{"compound": "Ba2ZnWO6", "space_group": "Fm-3m", "experiment": "volume 13.37 Å³/atom (diffraction)", "method": "GGA-PBE", "volume [Å³/atom]": 13.8}